First-principles data

IrCu2Al (I4/mmm, tetragonal) by MACE-MPA-0 (machine-learned potential) (remark: without LO-TO splitting) → highest zone-center phonon frequency 285 cm⁻¹
TaPd2 (Immm, orthorhombic), (100) in-plane biaxial strain of -2.25%, no out-of-plane cell relaxation by DFT (PBEsol) (remark: without LO-TO splitting) → highest zone-center phonon frequency 234 cm⁻¹
CaYLiS3 (C2/m, monoclinic) by r2SCAN meta-GGA (remark: without LO-TO splitting) → highest zone-center phonon frequency 413 cm⁻¹
Al5P2AsSb2 (R3m) by r2SCAN meta-GGA (remark: without LO-TO splitting) → highest zone-center phonon frequency 446 cm⁻¹
silicon diselenide (Ibam, orthorhombic), 6 GPa by r2SCAN+D3(BJ) (remark: without LO-TO splitting) → highest zone-center phonon frequency 522 cm⁻¹ [experiment: SiSe2 (bulk chain structure of edge-sharing tetrahedra, Ibam) at ambient pressure: highest zone-centre phonon = 515 cm⁻¹ (Raman)]
HfPd3 (Pm-3m) by vdW-DF-cx (remark: without LO-TO splitting) → highest zone-center phonon frequency 207 cm⁻¹
Zr3N (R-3c) by DFT (PBEsol) (remark: without LO-TO splitting) → highest zone-center phonon frequency 517 cm⁻¹
Zr6CuGa (Pm-3, cubic) by DFT (PBEsol) (remark: without LO-TO splitting) → highest zone-center phonon frequency 248 cm⁻¹
Hg4S3Se (Cm, monoclinic) by DFT (PBEsol) (remark: without LO-TO splitting) → highest zone-center phonon frequency 275 cm⁻¹
BaSrCdCl6 (Imm2) by r2SCAN meta-GGA (remark: without LO-TO splitting) → highest zone-center phonon frequency 224 cm⁻¹
Mg2BC2 (I4/mmm) by r2SCAN meta-GGA (remark: without LO-TO splitting) → highest zone-center phonon frequency 1488 cm⁻¹
Sc2InY2N5 (C2/m, monoclinic) by DFT (PBEsol) (remark: without LO-TO splitting) → highest zone-center phonon frequency 587 cm⁻¹
ScZn3GaO6 (R3m, rhombohedral) by DFT (PBEsol) (remark: without LO-TO splitting) → highest zone-center phonon frequency 639 cm⁻¹
BeHg3Te4 (P3m1, trigonal) by r2SCAN meta-GGA (remark: without LO-TO splitting) → highest zone-center phonon frequency 449 cm⁻¹
GeSi6C (P3m1, trigonal) by DFT-LDA (remark: without LO-TO splitting) → highest zone-center phonon frequency 644 cm⁻¹
AgGa3 (P4/mmm, tetragonal) by PET-OMAD-S (machine-learned potential) (remark: without LO-TO splitting) → highest zone-center phonon frequency 146 cm⁻¹
NiCu2Al (F-43m, cubic), at the lattice parameters of PtCu2Al by DFT (PBEsol) (remark: without LO-TO splitting) → highest zone-center phonon frequency 254 cm⁻¹
Ru2ZrN (Cmmm, orthorhombic) by HISS (remark: doubtful: the k-mesh, or the interpolation on it, may be too coarse; without LO-TO splitting) → highest zone-center phonon frequency 560 cm⁻¹
In3GaSb4 (P-4m2) by HSE06 hybrid DFT (remark: without LO-TO splitting) → highest zone-center phonon frequency 208 cm⁻¹
Li2CuGaF6 (C2/m, monoclinic) by DFT (PBEsol) (remark: without LO-TO splitting) → highest zone-center phonon frequency 576 cm⁻¹
TiZrSnC (P6_3mc, hexagonal) by MACE-MPA-0 (machine-learned potential) (remark: without LO-TO splitting) → highest zone-center phonon frequency 460 cm⁻¹
Al2BAs3 (P3m1, trigonal), uniaxial strain ε = +1% along [0001] by r2SCAN meta-GGA (remark: without LO-TO splitting) → highest zone-center phonon frequency 626 cm⁻¹
15R-SiC (R3m), +1.6% biaxial strain in the (11-20) plane by non-SCC DFTB (tight binding) (remark: without LO-TO splitting) → highest zone-center phonon frequency 726 cm⁻¹ [experiment: unstrained SiC (15R, R3m): highest zone-centre phonon = 965 cm⁻¹ (Raman)]
Sc6Pd4AlIn (I4/mmm, tetragonal) by PET-OMat-S (machine-learned potential) (remark: without LO-TO splitting) → highest zone-center phonon frequency 260 cm⁻¹